Computed values

## niobium(IV) oxide (space group Pbca, orthorhombic)
MACE-MPA-0 (machine-learned potential) results
cell volume per atom: 11.3 Å³ per atom
expt.: NbO2 (I41/a): volume 11.71 Å³/atom (diffraction)

## ZnB₄Sn (space group Pmmm, orthorhombic), at 16 GPa
rev-vdW-DF2 results
cell volume per atom: 9.9 Å³ per atom

## W₂TaCN₂ (space group P6̄m2, hexagonal)
PET-OMAD-S (machine-learned potential) results
cell volume per atom: 10.3 Å³ per atom

## ilmenite-type silver metaantimonate
MACE-MPA-0 (machine-learned potential) results
cell volume per atom: 14.3 Å³ per atom
expt.: AgSbO3 (Fd-3m): volume 13.44 Å³/atom (298 K, diffraction)

## Cd2Zn3S3Se2 (space group R3m), -1.6% biaxial strain in the (0001) plane
SevenNet-0 (machine-learned potential) results
cell volume per atom: 23.5 Å³ per atom

## AuCu₃SrSb₂ (space group R3m, rhombohedral)
MACE-MPA-0 (machine-learned potential) results
cell volume per atom: 20.7 Å³ per atom

## W₆Nb (space group C2/m, monoclinic), +2% biaxial strain parallel to (001)
PET-OMAD-S (machine-learned potential) results
cell volume per atom: 16.3 Å³ per atom

## ordered Sn₀.₅Ge₀.₅ (space group P3m1, trigonal)
PET-OMAD-S (machine-learned potential) results
cell volume per atom: 28.6 Å³ per atom

## MgZnO2 (space group P-4m2)
DFT (LDA) results
cell volume per atom: 11.4 Å³ per atom

## alpha-elemental tin (space group Fd3̄m, cubic), at 1.5 GPa
optB88-vdW results
cell volume per atom: 35.8 Å³ per atom
expt.: Sn (Fd-3m) at ambient pressure: volume 34.19 Å³/atom (diffraction)

## ordered InP₀.₂As₀.₈ (space group I4̄, tetragonal), +1% biaxial strain parallel to (001)
r2SCAN+D3(BJ)-ATM results
cell volume per atom: 27.8 Å³ per atom

## NiPt₅Si₃ (space group Amm2, orthorhombic)
CHGNet 0.3.0 (machine-learned potential) results
remark: doubtful: it relaxed to a cell whose proportions differ from the given one's by over 8%
cell volume per atom: 14.7 Å³ per atom

## HfNi2Si2 (space group I4/mmm)
DFT-r2SCAN results
cell volume per atom: 13.3 Å³ per atom

## FeHfGe (space group P6̄2m, hexagonal), -1% biaxial strain parallel to (101̄0)
DFT-PBEsol results
cell volume per atom: 14.5 Å³ per atom

## Ba2SrTi3O9 (space group Cmmm)
DFT-PBEsol results
cell volume per atom: 12.3 Å³ per atom

## InAlSc₆N₈ (space group P2/m, monoclinic)
PET-OMAD-S (machine-learned potential) results
cell volume per atom: 11.0 Å³ per atom